rVV10 run on rhombohedral BiSbSe2Te (R-3m, #166), two-dimensional structure, 3-layer stack finished: calculated direct band gap = 0.407 eV; vs experiment: bulk BiSbSe2Te (tetradymite solid solution, R-3m): band gap 0.3 eV (77 K, scanning tunneling spectroscopy)
PBE0@PBE run on trigonal Ge3SSeTe (11-20) (P3m1, #156), 4.0 Å thick film finished: calculated direct band gap = 2.353 eV
DFT-PBEsol run on trigonal AlGaAs2 (11-20) (P3m1, #156), 16.0 Å thick film finished: calculated direct band gap = 1.199 eV
PBE0@PBE run on NaH (Fm-3m), (110) surface, 3.4 Å film finished: calculated direct band gap = 4.881 eV
HSE06@PBE run on 3C-SiC (110), hydrogen-terminated film, 9.3 Å thick finished: calculated direct band gap = 2.982 eV; vs experiment: bulk SiC (cubic, F-43m): smallest direct gap 6.0 eV (300 K)
DFT-r2SCAN run on rhombohedral HfSiC2 (R3m, #160) finished: calculated direct band gap = 1.584 eV
PBE0@PBE run on monoclinic SnGeS4 (P2/m, #10) finished: calculated direct band gap = 2.468 eV
DFT (LDA) run on rhombohedral Ga2SeS (R3m, #160), two-dimensional structure, thickness 1 layer finished: calculated direct band gap = 2.351 eV
PBE+D4 run on α-cristobalite-like CO2 (001) (P41212, #92), 5.6 Å thick film finished: calculated direct band gap = 5.516 eV
r2SCAN+D3(BJ) run on Ga2TeSe (R3m), sheet, 3 layers finished: calculated direct band gap = 0.974 eV; vs experiment: GaTe0.5Se0.5 (alloy, monoclinic, C2/m): band gap 1.8 eV (nanostructure, photoluminescence)
HSE06@PBE run on triclinic NbS2Br2 (P-1, #2) finished: calculated direct band gap = 2.392 eV
HSE06@PBE run on rhombohedral NaSbSSe (R3m, #160) finished: calculated direct band gap = 1.669 eV
PBE0@PBE run on orthorhombic Ta2O5 (010) (Pmmn, #59), 6.5 Å thick film finished: calculated direct band gap = 5.460 eV; vs experiment: bulk Ta2O5 (Amm2): band gap 4.0 eV (powder, diffuse reflectance)
HSE06@PBE run on orthorhombic ZrSe2 (100) (Pca21, #29), 6.7 Å thick film finished: calculated direct band gap = 1.732 eV; vs experiment: bulk ZrSe2 (P-3m1): smallest direct gap 1.61 eV
HSE06@PBE run on Al2O3, thin film exposing the (0001) face, ca. 9 Å thick finished: calculated direct band gap = 6.558 eV
PBE+D4 run on monoclinic BiSb3Te6 (Cm, #8), two-dimensional structure, thickness 1 layer finished: calculated direct band gap = 0.909 eV; vs experiment: bulk BiSb3Te6 (alloy, R-3m): band gap 0.17 eV (FTIR absorption edge)
HSEsol run on ilmenite-type ZnTiO3 (0001), 4.6 Å thick film finished: calculated direct band gap = 4.853 eV; vs experiment: bulk ZnTiO3 (R-3): band gap 3.1 eV
HSE06@PBE run on thortveitite-type In2Si2O7 (110), 15.7 Å thick film finished: calculated direct band gap = 4.080 eV
PBE0@PBE run on tetragonal Na3Cl2Br (110) (I4/mmm, #139), 5.7 Å thick film finished: calculated direct band gap = 6.762 eV
LDA (VWN) run on monoclinic SnSSe (C2/m, #12), two-dimensional structure, 2-layer stack finished: calculated direct band gap = 0.706 eV
PBE+D4 run on orthorhombic Sb2Se3 (Pnma, #62) finished: calculated direct band gap = 0.834 eV; vs experiment: smallest direct gap 1.17 eV (orthorhombic, 298 K)
HSE06@PBE run on trigonal InAlPAs (11-20) (P3m1, #156), 8.1 Å thick film finished: calculated direct band gap = 2.310 eV
DFT-PBE run on M-YTaO4 (C2/c), (010) surface, 16.6 Å film finished: calculated direct band gap = 3.580 eV; vs experiment: bulk YTaO4 (C2/c): optical gap 5.0 eV (single crystal, absorption edge from Tauc plots of polarized transmittance)
GLLB-SC run on CdS, thin film exposing the (110) face, approx. thickness 15 Å, Te instead of the outermost S finished: calculated direct band gap = 1.478 eV
DFT-PBE run on orthorhombic HfZrO4 (100) (Cmmm, #65), 13.8 Å thick film finished: calculated direct band gap = 3.730 eV
PBE+D3(BJ) run on monoclinic Sn2S3Se (Cm, #8), two-dimensional structure, 2-layer stack finished: calculated direct band gap = 1.045 eV
r2SCAN+D3(BJ) run on GaTe (R3m), sheet, 2 layers finished: calculated direct band gap = 1.764 eV; vs experiment: GaTe (P63/mmc): smallest direct gap 1.45 eV (film, optical transmission)
DFT-PBEsol run on rhombohedral In2PSb (11-20) (R3m, #160), 6.7 Å thick film finished: calculated direct band gap = 0.582 eV
DFT-r2SCAN run on monoclinic HfSnO4 (100) (C2/m, #12), 5.3 Å thick film finished: calculated direct band gap = 2.465 eV
B3LYP run on hexagonal LiCuS (11-20) (P63/mmc, #194), 5.8 Å thick film finished: calculated direct band gap = 3.965 eV
revPBE run on monoclinic HfTiS4 (010) (Pc, #7), 6.2 Å thick film finished: calculated direct band gap = 1.242 eV
PBE+D3 run on monoclinic AgPS3 (110) (C2/m, #12), 17.0 Å thick film finished: calculated direct band gap = 1.594 eV